Task: estimate the SevenNet-l3i5 (machine-learned potential) result for ordered PtNiGa1.5Al1.5 (Pm).
Answer: bulk modulus 132 GPa

Q: What does PBEsol give for LuO3Y (P3m1)?
A: The static dielectric constant is 19.

Task: estimate the r2SCAN result for AgAlCoIr (F-43m).
Answer: density of states within about 0.2 eV of the Fermi level 0.501 states/eV per atom, mean Fermi velocity 5.640 10⁵ m/s, spin polarisation near the Fermi level -36.56 % and largest spin moment on one atom 1.719 μB

Q: What does PBEsol give for CdCu2O4Sn (C2/m) (-2% biaxial strain parallel to (001))?
A: The energy relative to the unstrained cell is 8.111 meV/atom and the mean in-plane stress, positive in tension is -4.426 GPa.

Task: estimate the PBEsol result for rock-salt zirconium mononitride (Fm-3m) (+1.5% biaxial strain parallel to (110)) (remark: without LO-TO splitting).
Answer: highest zone-center phonon frequency 493 cm-1

Q: What does LAK give for LuScSi2O7 (C2)?
A: The calculated smallest direct gap is 5.302 eV.

Q: What does r2SCAN+rVV10 give for sodium magnesium trifluoride (Cmcm) (Cmc21 symmetry before relaxation)?
A: The formation energy is -3.5 eV/atom.
Experiment gives NaMgF3 (Pnma) a formation enthalpy of -3.557 eV/atom (298 K).

Task: estimate the PBEsol result for ordered Hf0.5Zr0.25Ti0.25N (Cmmm).
Answer: longest distance from Hf to its first shell of neighbours 2.223 Å

Task: estimate the PBEsol result for C7Ge (P-43m) (-1% biaxial strain parallel to (001)).
Answer: calculated smallest direct gap 2.233 eV

Q: What does Stillinger-Weber (force field) give for ordered Cd0.5Hg0.5Te (P3m1) (+1% [11-20] uniaxial strain)?
A: The lowest optical phonon at the zone centre (negative if imaginary) is 45.17 cm⁻¹.

Q: What does PBE give for rock-salt lanthanum monoarsenide (-0.5% biaxial strain parallel to (110)) (remark: doubtful)?
A: The density of states within about 0.2 eV of the Fermi level is 0.092 states/eV per atom.

Task: estimate the LDA result for 2H-SiC (P63mc) (started as wurtzite) (remark: doubtful: it includes the strain energy of another functional's geometry).
Answer: formation energy -0.3 eV/atom
When SiC (cubic, beta, F-43m) is measured, the formation enthalpy is -65.3 kJ/mol (298.15 K).

Task: estimate the PBEsol result for La2O6RuSc (P4/mmm) (at p = 1.5 GPa).
Answer: lattice constant a 3.956 Å, lattice constant c 7.943 Å, density 6.943 g/cm³, mean distance to the nearest neighbour 2.134 Å, shortest distance from Ru to its first shell of neighbours 1.960 Å and longest distance from Ru to its first shell of neighbours 1.978 Å

Q: What does PBE+U give for CoF12K4Pd3 (P-1)?
A: The largest spin moment on one atom is 2.690 μB.

Task: estimate the PET-OMat-S (machine-learned potential) result for normal spinel manganese gallium oxide.
Answer: lowest optical phonon at the zone centre (negative if imaginary) 126.8 cm⁻¹

Task: estimate the PBEsol result for FeO3Zr (R-3) (lattice fixed to that of MnZrO3).
Answer: mean distance to the nearest neighbour 2.073 Å and mean distance from the Fe site to its 6 nearest neighbours 2.156 Å